Computed values

formula & symmetry & system & expt. & functional & remark & result \\
\hline
Au2AgPd & #187 & lattice parameters set to Au2AgIn values & - & r2SCAN & - & density of states within about 0.2 eV of the Fermi energy 0.393 states/eV per atom; mean magnitude of the group velocity on the Fermi surface 8.084 10⁵ m/s \\
Au3Ag2In2Sn3 & Pm & at 6 GPa & - & r2SCAN & - & density of states within about 0.2 eV of the Fermi energy 0.338 states/eV per atom \\
Si5C3 & #8 & +2.25% shear, axes [001] and [010] & - & LDA & - & density of states within about 0.2 eV of the Fermi energy 0.108 states/eV per atom \\
ordered Zn3Sb1.5As0.5 & #166 & - & - & LAK & doubtful & density of states within about 0.2 eV of the Fermi energy 0.259 states/eV per atom \\
Ga2Se2Te & R3m & on the lattice of Sb2Se2Te & - & optB88-vdW & doubtful & density of states within about 0.2 eV of the Fermi energy 0.464 states/eV per atom \\
ZrTiSi2 & Pmm2 & - & - & PBE & - & density of states within about 0.2 eV of the Fermi energy 0.530 states/eV per atom; mean magnitude of the group velocity on the Fermi surface 4.233 10⁵ m/s \\
BiSbTe3 & #8 & - & - & PBE+D3(BJ) & doubtful & density of states within about 0.2 eV of the Fermi energy 0.048 states/eV per atom \\
BiNiO3 & #161 & biaxially strained by +0.8% in the (0001) plane & - & PBEsol & - & density of states within about 0.2 eV of the Fermi energy 0.492 states/eV per atom; strain energy Es 1.191 meV atom⁻¹; avg. in-plane stress (+ = tension) 2.292 GPa \\
Ti3Al5 & P4/mmm & on the lattice of Mo3Al5 & - & revTPSS & - & density of states within about 0.2 eV of the Fermi energy 0.576 states/eV per atom \\
La2PdSiO6 & #123 & - & - & LAK & doubtful & density of states within about 0.2 eV of the Fermi energy 0.109 states/eV per atom \\
GeGaSbTe4 & - & sheet & - & PBEsol & - & density of states within about 0.2 eV of the Fermi energy 0.417 states/eV per atom \\
ZrWC2 & #25 & - & - & LDA & - & density of states within about 0.2 eV of the Fermi energy 0.740 states/eV per atom; mean magnitude of the group velocity on the Fermi surface 3.045 10⁵ m/s \\
TaTiCrC & P-3m1 & - & - & LDA & - & density of states within about 0.2 eV of the Fermi energy 0.934 states/eV per atom \\
TaVCN & #160 & - & - & SCAN & - & density of states within about 0.2 eV of the Fermi energy 0.411 states/eV per atom; mean magnitude of the group velocity on the Fermi surface 4.815 10⁵ m/s \\
AuCuSn2 & #164 & under uniaxial strain of +3% in the [1-100] direction, other dimensions fixed & - & optB88-vdW & - & density of states within about 0.2 eV of the Fermi energy 0.328 states/eV per atom \\
CrN & #194 & - & - & PBE+SOC & - & density of states within about 0.2 eV of the Fermi energy 0.652 states/eV per atom \\
NaHgBr2 & R-3m & on the lattice of NaAuBr2 & - & r2SCAN & - & density of states within about 0.2 eV of the Fermi energy 0.845 states/eV per atom; mean magnitude of the group velocity on the Fermi surface 2.245 10⁵ m/s \\
WN & #139 & biaxially strained by +2.4% in the (001) plane & - & LDA & - & density of states within about 0.2 eV of the Fermi energy 0.515 states/eV per atom; strain energy Es 29.23 meV atom⁻¹; avg. in-plane stress (+ = tension) 15.68 GPa \\
PbCuS2 & P4/mmm & on the lattice of PbCuSe2 & - & PW91 & - & density of states within about 0.2 eV of the Fermi energy 0.723 states/eV per atom; mean magnitude of the group velocity on the Fermi surface 4.147 10⁵ m/s \\
Pd3Ni5 & Pm & +1.2% biaxial strain in the (001) plane & - & PBEsol & - & density of states within about 0.2 eV of the Fermi energy 1.979 states/eV per atom; spin polarization ratio near the Fermi energy -79.93 %; highest spin moment of any atom 0.794 μ_B; strain energy Es 3.611 meV atom⁻¹; avg. in-plane stress (+ = tension) 3.667 GPa \\
Ni & Fm-3m & - & ordered moment 0.62 μB (for Ni, neutron scattering) & rSCAN & - & density of states within about 0.2 eV of the Fermi energy 1.288 states/eV per atom; mean magnitude of the group velocity on the Fermi surface 3.418 10⁵ m/s; spin polarization ratio near the Fermi energy -77.62 %; highest spin moment of any atom 0.733 μ_B \\
ScH2Cl & #191 & - & - & LDA & - & density of states within about 0.2 eV of the Fermi energy 0.098 states/eV per atom \\
Na2PtZn & #123 & - & - & PBEsol & - & density of states within about 0.2 eV of the Fermi energy 0.265 states/eV per atom \\
Gd3AlC & #221 & biaxially strained by -0.5% in the (001) plane & - & PBE & - & density of states within about 0.2 eV of the Fermi energy 0.477 states/eV per atom; spin polarization ratio near the Fermi energy -13.03 %; highest spin moment of any atom 6.823 μ_B; strain energy Es 0.702 meV atom⁻¹; avg. in-plane stress (+ = tension) -0.824 GPa \\
bcc Fe & Im-3m & - & ordered moment 2.2 μB (for Fe, polarized neutron diffraction) & LDA & - & density of states within about 0.2 eV of the Fermi energy 0.961 states/eV per atom; mean magnitude of the group velocity on the Fermi surface 4.215 10⁵ m/s; spin polarization ratio near the Fermi energy 41.43 %; highest spin moment of any atom 2.075 μ_B \\
ordered Hf0.5Ti0.5N & #123 & biaxially strained by +1% in the (100) plane & - & r2SCAN & - & density of states within about 0.2 eV of the Fermi energy 0.399 states/eV per atom; mean magnitude of the group velocity on the Fermi surface 7.547 10⁵ m/s \\
cubic MoC & - & under 3 GPa & - & LDA (VWN) & - & density of states within about 0.2 eV of the Fermi energy 0.611 states/eV per atom; mean magnitude of the group velocity on the Fermi surface 6.080 10⁵ m/s \\
InGa4AsSb4 & #160 & - & - & PBEsol & - & density of states within about 0.2 eV of the Fermi energy 0.055 states/eV per atom \\
Au2Bi & #227 & under 1 GPa & - & PBE & - & density of states within about 0.2 eV of the Fermi energy 0.228 states/eV per atom \\
IrCoCuAl & #216 & - & - & r2SCAN & - & density of states within about 0.2 eV of the Fermi energy 0.602 states/eV per atom; mean magnitude of the group velocity on the Fermi surface 4.347 10⁵ m/s; spin polarization ratio near the Fermi energy -52.86 %; highest spin moment of any atom 1.526 μ_B \\
HfTaC2 & #166 & - & - & revPBE & - & density of states within about 0.2 eV of the Fermi energy 0.285 states/eV per atom; mean magnitude of the group velocity on the Fermi surface 7.435 10⁵ m/s \\
TiCoNiSi2 & I-4m2 & - & - & PW91 & - & density of states within about 0.2 eV of the Fermi energy 0.758 states/eV per atom \\